Calculated properties

Crystal & Space group & System & Functional & Remark & Result & experimental value \\
\hline
YNi2SiGe & Pma2 & 2 + 2 superlattice & MACE-MPA-0 (machine-learned potential) & - & formation energy per atom -0.78 eV atom⁻¹ & - \\
TaNbAsP & Cm & 1 + 1 superlattice & hybrid DFT (HSE06) & - & calculated band-gap energy 0.00 eV & - \\
MnRuAs2P2 & P2/m & 1 + 1 superlattice & PET-OMat-S (machine-learned potential) & - & formation energy per atom -0.37 eV atom⁻¹ & - \\
Mg3ZnSe2S2 & Pm & 2 + 2 superlattice & hybrid DFT (HSE06) & - & formation energy per atom -1.32 eV atom⁻¹ & - \\
Ir2GaGe & P21/c & 2 + 2 superlattice & MS-B86bl & - & N(E) within ~0.4 eV of EF 0.300 states/eV per atom & - \\
TiMoSe2Te2 & P3m1 & - & rSCAN & - & N(E) within ~0.4 eV of EF 0.411 states/eV per atom & - \\
Po3AsP & P2/m & 1 + 1 superlattice & rev-vdW-DF2 & - & volume per atom 29.2 Å3/atom & - \\
BiTaO4 & P2/c & - & DFT (r2SCAN) & - & formation energy per atom -2.43 eV atom⁻¹ & - \\
CsSrSb & P4/nmm & - & PET-OMAD-S (machine-learned potential) & - & formation energy per atom -0.81 eV atom⁻¹ & - \\
Na2Sr2ZnHgBi2 & P-4m2 & 1 + 1 superlattice & DFT (r2SCAN) & - & volume per atom 30.2 Å3/atom & - \\
Ag2SiTeSe2 & Cmc21 & - & DFT (r2SCAN) & - & E_onset (α = 10 μm⁻¹) 1.982 eV; optical reflectivity at a wavelength of 589 nm 31.87 %; RI at 589 nm 3.428; absorption index k at 589 nm 0.721; RI at 193 nm 1.946; absorption index k at 193 nm 1.671 & - \\
Mg5Cd5Y2 & Pmma & 2 + 2 superlattice & vdW-DF-cx & doubtful: it includes the strain energy of another functional's geometry & formation energy per atom -0.16 eV atom⁻¹ & - \\
Ba2Cu3 & R-3m & - & TM & doubtful: it includes the strain energy of another functional's geometry & formation energy per atom 0.22 eV atom⁻¹ & - \\
Ti4AlGaO2 & P-3m1 & 2 + 2 superlattice & r2SCAN+D3(BJ) & - & formation energy per atom -1.64 eV atom⁻¹ & - \\
W2IrRh & Pmma & 2 + 2 superlattice & AM05 & - & N(E) within ~0.4 eV of EF 0.638 states/eV per atom & - \\
ZnHfO3 & R3c & - & optB88-vdW & doubtful: it includes the strain energy of another functional's geometry & formation energy per atom -2.96 eV atom⁻¹ & - \\
Hf2Zr2CuZnGa2 & R-3m & 2 + 2 superlattice & MS-PBEl & - & N(E) within ~0.4 eV of EF 0.636 states/eV per atom & - \\
Ni4CuAu & P-3m1 & 1 + 1 superlattice & WC & doubtful: it includes the strain energy of another functional's geometry & formation energy per atom 0.19 eV atom⁻¹ & - \\
Ru2P2SeS & Pc & 2 + 2 superlattice & hybrid DFT (HSE06) & - & volume per atom 15.3 Å3/atom & - \\
PdCuSe4 & P2/m & - & DFT (r2SCAN) & - & formation energy per atom -0.20 eV atom⁻¹ & - \\
LiTaO2 & P63/mmc & - & DFT (PBEsol) & - & mh* (harmonic average over directions) 0.649 m0; G_Hill 115.4 GPa; Hill-averaged Young's modulus 283.2 GPa; elastic stiffness coefficient c11 478.7 GPa; elastic stiffness coefficient c12 119.3 GPa; elastic stiffness coefficient c13 48.85 GPa & - \\
Sr4CaCdN2Bi2 & P4/mmm & 1 + 1 superlattice & PET-MAD-S 1.6 (machine-learned potential) & - & bulk elastic modulus 50 GPa & - \\
Ta2W & P4/mmm & - & MS-B86bl & doubtful: it includes the strain energy of another functional's geometry & formation energy per atom -0.06 eV atom⁻¹ & - \\
rock-salt KCl & Fm-3m & - & DFT (r2SCAN) & - & volume per atom 31.2 Å3/atom & volume 31.15 Å³/atom (diffraction) \\
Mg4S2SeTe & P-4m2 & - & MS0 & - & volume per atom 26.1 Å3/atom & - \\
CaNi2GeSi & P4/nmm & - & MS-PBEl & - & N(E) within ~0.4 eV of EF 0.549 states/eV per atom & - \\
Tl2Al2P2SbAs & Pmm2 & 1 + 1 superlattice & PET-OMat-S+D3(BJ) (machine-learned potential) & - & volume per atom 26.6 Å3/atom & - \\
cubic perovskite YAlO3 & Pm-3m & - & TASK & - & E_onset (α = 10 μm⁻¹) 6.075 eV; optical reflectivity at a wavelength of 589 nm 10.14 %; RI at 589 nm 1.935; absorption index k at 589 nm 0.000; RI at 193 nm 2.695; absorption index k at 193 nm 0.364 & YAlO3 (perovskite): refractive index 1.94 (emission peak 347 nm) \\
cubic CaSiO3 perovskite & Pm-3m & - & SCAN & - & calculated band-gap energy 4.80 eV & - \\
HfCuGa & P63/mmc & - & hybrid DFT (HSE06) & - & volume per atom 16.3 Å3/atom & - \\
SrCu2O2 & I41/amd & - & optB88-vdW & - & mh* (harmonic average over directions) 0.807 m0 & - \\
Nb2MoRu4Ag & P4/mmm & - & rSCAN & doubtful: it includes the strain energy of another functional's geometry & formation energy per atom -0.01 eV atom⁻¹ & - \\